{"formula": "InTe", "sg": "Fm-3m", "case": "at 1.5 GPa", "xc": "DFT (PBEsol)", "K_0 [GPa]": 57, "measured": "InTe (6-coordinate, Fm-3m) at ambient pressure: bulk modulus 69.7 GPa"}
{"formula": "monoclinic Cd₂O₈Zr₃", "sg": "C2/m, #12", "case": "+0.5% (010) biaxial strain", "xc": "r2SCAN meta-GGA", "strain energy [meV/atom]": 0.394, "mean biaxial stress (tension positive) [GPa]": 1.123}
{"formula": "rhombohedral GaS (gallium(II) sulfide)", "sg": "R3̄m, #166", "case": "under an applied pressure of 1 GPa", "xc": "HSE06+D3", "volumetric change [%]": -4.077}
{"formula": "orthorhombic ordered IrRh₂Al₁.₅Ga₁.₅", "sg": "Pmmm, #47", "xc": "r2SCAN meta-GGA", "distance from Al to its farthest first-shell neighbor [Å]": 2.599}
{"formula": "trigonal AuCuPd₂Sn₄", "sg": "P3̄m1, #164", "xc": "r2SCAN meta-GGA", "formation energy per atom [eV atom⁻¹]": -0.29}
{"formula": "trigonal SiP (silicon phosphide)", "sg": "P3̄m1, #164", "xc": "DFT-LDA", "cell volume per atom [Å³/atom]": 19.2, "measured": "SiP (Cmc21): volume 20.64 Å³/atom (293 K, diffraction)"}
{"formula": "rhombohedral Fe₁₇La₂", "sg": "R3̄m, #166", "case": "-1% (0001) biaxial strain", "xc": "HSE06 hybrid DFT", "electronic density of states near the Fermi level (within about 0.4 eV) [states/eV per atom]": 0.416, "spin polarisation near the Fermi level [%]": -42.17, "maximum local spin moment [μ_B]": 3.002}
{"formula": "TlYbS2", "sg": "P63/mmc", "xc": "r2SCAN meta-GGA", "K_0 [GPa]": 53}
{"formula": "orthorhombic ordered Cd₀.₇₅Hg₀.₂₅Te", "sg": "Fmm2, #42", "case": "+0.75% [110] uniaxial strain", "xc": "HSE06 hybrid DFT", "distance from Cd to its farthest first-shell neighbor [Å]": 2.846}
{"formula": "tetragonal Cs₃F₆Ti", "sg": "I4/mmm, #139", "xc": "HSE06 hybrid DFT", "magnetic moment per atom [Bohr magnetons per atom]": 0.10}
{"formula": "trirutile-type Bi₂MgO₆", "case": "+3% [110] uniaxial strain", "xc": "r2SCAN meta-GGA", "strain energy [meV/atom]": 8.171, "uniaxial tensile stress (negative in compression) [GPa]": 7.049}
{"formula": "hexagonal AlIrY", "sg": "P6̄2m, #189", "xc": "DFT (PBEsol)", "cell volume per atom [Å³/atom]": 18.7}